DFT results

We ran TASK on VRuP in F-43m and found that its CBM effective mass is 0.45 m_e.
Experimentally, unstrained CsAuSe3 (C2/c) has a highest zone-centre phonon of 243 cm⁻¹ (powder, far-IR absorption). When the cesium gold selenide CsAuSe3 in C2/c (+3.6% [001]/[010] shear strain) is calculated with r2SCAN (remark: without LO-TO splitting), the highest-frequency Γ mode without LO–TO splitting is 237 cm^-1.
Experimentally, unstrained BaMoO4 (I41/a) has a highest zone-centre phonon of 892 cm⁻¹ (spontaneous Raman). When tetragonal BaMoO4 (+0.8% [100] uniaxial strain) is calculated with r2SCAN (remark: without LO-TO splitting), the highest-frequency Γ mode without LO–TO splitting is 907 cm^-1.
We ran r2SCAN on W6GeSi in Pm-3 and found that its bulk resistivity at room temperature is 16.0 uOhm cm.
When In2Ga4AsP3Sb2 in C2 is calculated with r2SCAN, the average distance d_avg from Sb to the 4 nearest atoms is 2.679 Å.
When Sn6STe5 in P-3m1 (under biaxial strain of -1.5% in the (10-10) plane) is calculated with HSE06, the calculated band gap is 0.00 eV.
We ran HSE06 on the tin silicide SnSi7 in Cm and found that its shortest Sn–neighbor distance in the first coordination shell is 2.522 Å and its first-shell Sn bond distance (max.) is 2.576 Å.
When the tungsten indium bismuth oxide WIn2BiO8 in Cmmm is calculated with MS1, the volume is 13.2 A^3/atom.
Experimentally, unstrained PtGa (B20, P213) has a band gap of 0 eV (a metal, no gap). When the Pt-Ga compound PtGa in P6_3/mmc (at the lattice parameters of PtSn) is calculated with PBEsol, the calculated band gap is 0.00 eV.
We ran AM05 on ilmenite-type MgGeO3 (-1% [0001] uniaxial strain) and found that its strain energy per atom is 0.937 meV atom⁻¹ and its uniaxial tensile stress (negative in compression) is -2.664 GPa.
We ran MACE-MPA-0 (machine-learned potential) on the W-Ru-Cu compound WRu2Cu in Cmcm and found that its formation energy from the elements is 0.09 eV/atom.
When Na2LiAu3C6 in R32 is calculated with PET-OMat-S+D3(BJ) (machine-learned potential), the elastic stiffness coefficient c44 is 1.77 GPa, the maximum zone-centre vibrational frequency of the computational cell is 2006 cm^-1 and the Poisson's ratio νH in the Hill approximation is 0.291.
When Mn2InSbO6 in R3 is calculated with HSE06 (remark: not the ground state), the calculated band gap is 1.50 eV.
When Rb3PSe4 in I-43m is calculated with vdW-DF2, the hole effective mass (harmonic mean over directions) is 1.524 m_e.
We ran AM05 on Hf2Si in I4/mcm and found that its density of states within about 0.2 eV of the Fermi energy is 0.407 states/eV per atom.
When Cs4SSe in R-3m is calculated with RS-DDH, the calculated band gap is 3.70 eV.